When neodymium tungsten selenide (NdW₆Se₈) in R3̄, No. 148 is calculated with r²SCAN+rVV10, the largest principal value of ωp is 1.97 eV and the plasma frequency anisotropy ωp,max/ωp,mid is 2.09.
When Ga4GeAs2Te in I-42m is calculated with HSE06+D3, the magnetic moment per atom is 0.0 μB per atom.
We ran r²SCAN on CaNi5Si2 in I4/mmm (spin-orbit: if heavy) and found that its r2SCAN electron-phonon resistivity at room temperature in the lowest-resistivity direction, including any SOC correction is 10.55 μΩ cm, its resistivity along the most resistive direction divided by that along the least resistive (r²SCAN, any spin-orbit correction included) is 1.48, its phonon-limited resistivity at 77 K from the Ziman formula (r2SCAN, including any spin-orbit correction) is 1.76 μΩ cm, its temperature coefficient of the phonon-limited resistivity at room temperature (r2SCAN, with any spin-orbit correction) is 0.372 % per K, its τ_Drude (300 K, r2SCAN, SOC-corrected where applicable) is 27.4 fs and its r2SCAN plasma frequency is 3.89 eV.
When inverse trirutile Cr₂WO₆ in P4₂/mnm, No. 136 is calculated with r²SCAN+U+rVV10, the cell volume per atom is 10 Å3/atom. Experiment gives it a volume of 10.28 Å³/atom (diffraction).
We ran r²SCAN, from the Fermi surface on Sc2CoAl8 in P4/mmm and found that its average Drude plasma frequency is 4.31 eV.
We ran linear response in PBEsol on rock-salt hafnium nitride and found that its λe-ph is 0.71.
We ran HSE06 on RbMgBO₃ in P2₁3, No. 198 and found that its calculated band gap is 6.1 eV.
We ran r²SCAN on intermetallic LaAuIn₂ in I4/mmm, No. 139 and found that its bulk modulus K is 63 GPa.
When SbAsTe₃ in C2/m, No. 12 is calculated with r²SCAN, of the electrons alone, at long wavelengths, the n_max − n_min is 2.134 and the refractive index n is 5.813.
We ran r²SCAN on a (015) slab of vanadium indium carbide (V₅InC₂) in Immm, No. 71 and found that its surface energy per unit area is 2.2 J/m2.
We ran r²SCAN+rVV10 on ThOSe (thorium oxyselenide) in P4/nmm, No. 129 and found that its magnetic moment per atom is 0.0 μB per atom.
We ran r²SCAN+rVV10 on a (100) slab of lanthanum zirconium oxide (La₃ZrO) in Pm3̄m, No. 221 and found that its surface energy per unit area is 1.1 J/m2.